PBE+U predicts that Ba₂ScMn₃O₇ (space group Pmmm) has a lattice parameter a of 3.854 Å, a b lattice parameter of 4.027 Å and a lattice parameter c of 11.76 Å.
PBEsol gives Ba₂FeSnO₆ (space group P4/mmm) ([001] axis strained uniaxially by -0.75%) a lattice parameter a of 4.061 Å, a lattice parameter c of 7.917 Å, a ρ_calc of 6.935 g/cm³, an average nearest-neighbor distance of 2.123 Å, a shortest bond length from Sn to its first coordination sphere of 2.030 Å and a maximum first-shell Sn–neighbour separation r_max of 2.103 Å.
PBE gives Sr2HfNbO6 (space group P4/mmm) a lattice parameter a of 5.800 Å, a lattice parameter c of 4.099 Å, a ρ_calc of 6.534 g/cm³, an average nearest-neighbor distance of 2.209 Å, a shortest bond length from Sr to its first coordination sphere of 2.899 Å and a maximum first-shell Sr–neighbour separation r_max of 2.900 Å.
r2SCAN gives HfZr6TiN8 (space group P2/m) a lattice parameter a of 5.562 Å, a b lattice parameter of 3.207 Å, a lattice parameter c of 10.66 Å, a ρ_calc of 7.853 g/cm³, an average nearest-neighbor distance of 2.252 Å and a conventional unit-cell parameter β of 99.92 deg.
PBE+D3(BJ) predicts that In₃GaTe₂Se₂ (space group P3m1) (biaxially strained by +0.5% in the (0001) plane) has a lattice parameter a of 4.130 Å, a lattice parameter c of 16.68 Å, a ρ_calc of 5.576 g/cm³, an average nearest-neighbor distance of 2.696 Å, a shortest bond length from Ga to its first coordination sphere of 2.619 Å and a maximum first-shell Ga–neighbour separation r_max of 2.699 Å.
PBE gives ordered In₀.₇₅Ga₀.₂₅Sb (space group Cm) (biaxially strained by -1% in the (001) plane) a lattice parameter a of 15.16 Å, a b lattice parameter of 4.582 Å, a lattice parameter c of 8.050 Å, a ρ_calc of 5.428 g/cm³, an average nearest-neighbor distance of 2.774 Å and a shortest bond length from Sb to its first coordination sphere of 2.686 Å.
r2SCAN gives Hf₄CN₃ (space group Pm-3m) a lattice parameter a of 4.542 Å, a ρ_calc of 13.61 g/cm³, an average nearest-neighbor distance of 2.271 Å, a shortest bond length from N to its first coordination sphere of 2.271 Å and a maximum first-shell N–neighbour separation r_max of 2.271 Å.
PBE gives Pd₅PtSn₂ (space group Pmm2) (under an applied pressure of 2.5 GPa) a lattice parameter a of 4.642 Å, a b lattice parameter of 5.765 Å, a lattice parameter c of 4.859 Å, a ρ_calc of 12.32 g/cm³, an average nearest-neighbor distance of 2.811 Å and an average of the 12 shortest interatomic distances from the Pt site of 2.845 Å.
PBEsol gives Ta₂W₃C₂N₃ (space group P3m1) a lattice parameter a of 2.908 Å, a lattice parameter c of 14.22 Å, a ρ_calc of 15.62 g/cm³, an average nearest-neighbor distance of 2.187 Å, a shortest bond length from N to its first coordination sphere of 2.174 Å and a maximum first-shell N–neighbour separation r_max of 2.247 Å.
r2SCAN gives RuGe₂ (space group Cmce) (biaxially strained by -1% in the (001) plane) a lattice parameter a of 11.70 Å, a b lattice parameter of 5.667 Å, a lattice parameter c of 5.816 Å, a ρ_calc of 8.483 g/cm³, an average nearest-neighbor distance of 2.523 Å and a shortest bond length from Ge to its first coordination sphere of 2.466 Å.
PBE+D3(BJ) predicts that ordered Ge₀.₅Si₀.₅C (space group P-6m2) (under an applied pressure of 8 GPa) has a lattice parameter a of 3.145 Å, a ρ_calc of 4.015 g/cm³, an average nearest-neighbor distance of 1.816 Å, a shortest bond length from C to its first coordination sphere of 1.816 Å, a maximum first-shell C–neighbour separation r_max of 1.816 Å and a ΔV/V0 of -13.54 %.
PBEsol gives Y₃CdAlS₇ (space group P6₃) (biaxially strained by -0.75% in the (0001) plane) a lattice parameter a of 9.498 Å, a lattice parameter c of 6.226 Å, a ρ_calc of 4.305 g/cm³, an average nearest-neighbor distance of 2.483 Å, a shortest bond length from Al to its first coordination sphere of 2.252 Å and a maximum first-shell Al–neighbour separation r_max of 2.256 Å.
rev-vdW-DF2 gives PbSi₄CGe₄ (space group R3m) (under an applied pressure of 2 GPa) a lattice parameter a of 3.527 Å, a lattice parameter c of 56.25 Å, a ρ_calc of 5.114 g/cm³, an average nearest-neighbor distance of 2.292 Å, a shortest bond length from Pb to its first coordination sphere of 2.476 Å and a maximum first-shell Pb–neighbour separation r_max of 2.476 Å.
r2SCAN predicts that Pb₂ZrTiO₆ (space group Fm-3m) has a lattice parameter a of 8.093 Å, a ρ_calc of 8.138 g/cm³, an average nearest-neighbor distance of 2.154 Å, a shortest bond length from Pb to its first coordination sphere of 2.862 Å and a maximum first-shell Pb–neighbour separation r_max of 2.862 Å.
LDA gives ordered Hf₀.₅Zr₀.₅O₂ (space group P-4m2) a lattice parameter a of 3.545 Å, a lattice parameter c of 5.095 Å, a ρ_calc of 8.655 g/cm³, an average nearest-neighbor distance of 2.063 Å, a shortest bond length from Hf to its first coordination sphere of 2.057 Å and a maximum first-shell Hf–neighbour separation r_max of 2.309 Å.
PBEsol gives MnFe₇B₄ (space group Cmm2) a lattice parameter a of 4.133 Å, a b lattice parameter of 7.083 Å, a lattice parameter c of 7.043 Å, a ρ_calc of 7.879 g/cm³ and an average nearest-neighbor distance of 2.111 Å.
PBE predicts that PdRuSi₂ (space group P2₁/m) (biaxially strained by +2% in the (001) plane) has a lattice parameter a of 5.757 Å, a b lattice parameter of 3.185 Å, a lattice parameter c of 6.379 Å, a ρ_calc of 7.487 g/cm³, an average nearest-neighbor distance of 2.446 Å and a shortest bond length from Si to its first coordination sphere of 2.425 Å.
rev-vdW-DF2 gives Mo2SeTe3 (space group P3m1) (-1.2% biaxial strain in the (0001) plane) a lattice parameter a of 3.434 Å, a lattice parameter c of 13.88 Å, a ρ_calc of 7.660 g/cm³, an average nearest-neighbor distance of 2.664 Å, a shortest bond length from Te to its first coordination sphere of 2.713 Å and a maximum first-shell Te–neighbour separation r_max of 2.724 Å.
PBEsol gives InCu₇O₄ (space group C2/m) a lattice parameter a of 6.283 Å, a b lattice parameter of 5.913 Å, a lattice parameter c of 9.129 Å, a ρ_calc of 6.221 g/cm³, an average nearest-neighbor distance of 1.877 Å and a conventional unit-cell parameter β of 101.0 deg.
PBE predicts that Sr₄Ni₇Sn₉ (space group P-4m2) has a lattice parameter a of 4.514 Å and a lattice parameter c of 21.64 Å.
PBEsol gives β-tin Si a lattice parameter a of 4.769 Å, a lattice parameter c of 2.643 Å, a ρ_calc of 3.104 g/cm³, an average nearest-neighbor distance of 2.474 Å, a shortest bond length from Si to its first coordination sphere of 2.474 Å and a maximum first-shell Si–neighbour separation r_max of 2.643 Å. Experimentally, Si (phase not stated) has a density of 2.33 g/cm³ (77 K).
PBEsol predicts that η-Fe₂C (FM) has a lattice parameter a of 4.246 Å, a b lattice parameter of 4.609 Å, a lattice parameter c of 2.792 Å, a ρ_calc of 7.518 g/cm³ and an average nearest-neighbor distance of 1.896 Å. As measured, Fe2C (Pnnm) has a = 4.318 Å (nanostructure, quoted experiment, on the paper's own axes). As measured, Fe2C (phase not stated) has a density of 7.16 g/cm³ (X-ray density).
PBE gives AuIn (space group Cmmm) (at 1.5 GPa) a lattice parameter a of 5.323 Å, a b lattice parameter of 5.326 Å, a lattice parameter c of 2.945 Å, a ρ_calc of 12.40 g/cm³, an average nearest-neighbor distance of 2.945 Å and a shortest bond length from Au to its first coordination sphere of 2.945 Å.
r2SCAN gives GeSb₂SeTe₃ (space group Imm2) (under an applied pressure of 3 GPa) a lattice parameter a of 5.851 Å, a b lattice parameter of 5.955 Å, a lattice parameter c of 11.75 Å, a ρ_calc of 6.311 g/cm³, an average nearest-neighbor distance of 2.757 Å and a shortest bond length from Se to its first coordination sphere of 2.437 Å.
PBEsol predicts that CsO (space group Immm) (biaxially strained by -1% in the (100) plane) has a lattice parameter a of 4.330 Å, a b lattice parameter of 6.294 Å, a lattice parameter c of 7.371 Å, a ρ_calc of 4.924 g/cm³, an average nearest-neighbor distance of 2.206 Å and a shortest bond length from Cs to its first coordination sphere of 2.920 Å. In experiments on CsO (Immm), a = 4.322, b = 6.43, c = 7.517 Å (diffraction, on the paper's own axes). In experiments on unstrained CsO (orthorhombic, Immm), the density is 4.7 g/cm³.
PBEsol predicts that HfZrTi₂O₈ (space group Pmm2) (under an applied pressure of 7.5 GPa) has a lattice parameter a of 3.430 Å, a b lattice parameter of 3.460 Å, a lattice parameter c of 10.07 Å, a ρ_calc of 6.856 g/cm³, an average nearest-neighbor distance of 1.975 Å and a shortest bond length from Hf to its first coordination sphere of 2.005 Å.
PBEsol gives V₂MoO₆ (space group P4₂/mnm) a lattice parameter a of 4.663 Å, a lattice parameter c of 8.231 Å, a ρ_calc of 5.453 g/cm³ and an average nearest-neighbor distance of 1.911 Å.
PBE gives Pb₃Ge₂Si (space group P3m1) (under an applied pressure of 1 GPa) a lattice parameter a of 4.478 Å, a lattice parameter c of 10.99 Å, a ρ_calc of 6.918 g/cm³, an average nearest-neighbor distance of 2.732 Å, a shortest bond length from Ge to its first coordination sphere of 2.752 Å and a maximum first-shell Ge–neighbour separation r_max of 2.769 Å.
rev-vdW-DF2 predicts that ordered NbS₁.₅Se₀.₅ (space group P3m1) has a lattice parameter a of 3.355 Å, a lattice parameter c of 12.35 Å, a ρ_calc of 4.980 g/cm³ and an average nearest-neighbor distance of 2.498 Å.
r2SCAN gives TiRuO₃ (space group R3c) (under an applied pressure of 5 GPa) a lattice parameter a of 4.830 Å, a lattice parameter c of 14.94 Å, a ρ_calc of 6.499 g/cm³, an average nearest-neighbor distance of 1.953 Å, a shortest bond length from Ti to its first coordination sphere of 1.933 Å and a maximum first-shell Ti–neighbour separation r_max of 2.093 Å.
PBEsol gives Sn3GeO8 (space group Pmmm) (-1.5% biaxial strain in the (001) plane) a lattice parameter a of 3.095 Å, a b lattice parameter of 6.509 Å, a lattice parameter c of 6.706 Å, a ρ_calc of 6.843 g/cm³, an average nearest-neighbor distance of 1.976 Å and a shortest bond length from Ge to its first coordination sphere of 1.903 Å.
rev-vdW-DF2 gives FeZnTe₂ (space group P-4m2) ([110] axis strained uniaxially by +2.4%) a lattice parameter a of 4.067 Å, a lattice parameter c of 6.061 Å, a ρ_calc of 6.239 g/cm³, an average nearest-neighbor distance of 2.662 Å, a shortest bond length from Fe to its first coordination sphere of 2.662 Å and a maximum first-shell Fe–neighbour separation r_max of 2.926 Å.